First-principles data

compound  space group  system  theory  remark  result  expt.
Sn₄PtS₃Se₇  Cm, no. 8  two-dimensional crystal, number of layers: 1  HISS  doubtful  conduction band minimum below the vacuum level 4.93 eV  -
HCuOF  P2₁/c, no. 14  neutral F vacancy, 32-atom host supercell, chemical potentials taken from the elemental phases  SevenNet-l3i5 (machine-learned potential)  -  E_f 2.75 eV  -
NiSe₂  -  neutral Se vacancy in a sheet, 36-atom supercell, Se-rich conditions  r2SCAN  -  E_f 0.91 eV  -
Sc5Bi4Te  I4/m  -  HSE06  -  mean density of states in a window of roughly ±0.2 eV centred on EF 0.242 states/eV per atom  -
LiBeN  P2₁/c, no. 14  -  HSE06  -  average volume per atom 8.3 Å^3/atom  volume = 8.58 Å³/atom (diffraction)
Zr3Sb4  I4/mmm  -  LDA  doubtful: it includes the strain energy of another functional's geometry  formation enthalpy -0.62 eV per atom  -
K₂SrZn₂S₄  C2/m, no. 12  neutral Sr self-interstitial, 27-atom host supercell, chemical potentials taken from the elemental phases  HSE06  doubtful: it includes the strain energy of another functional's geometry  E_f 1.05 eV  -
Si₂C  Cm, no. 8  B substitutional on C (site 1 of 4), 1 out of 12  r2SCAN  -  mean density of states in a window of roughly ±0.4 eV centred on EF 0.086 states/eV per atom  -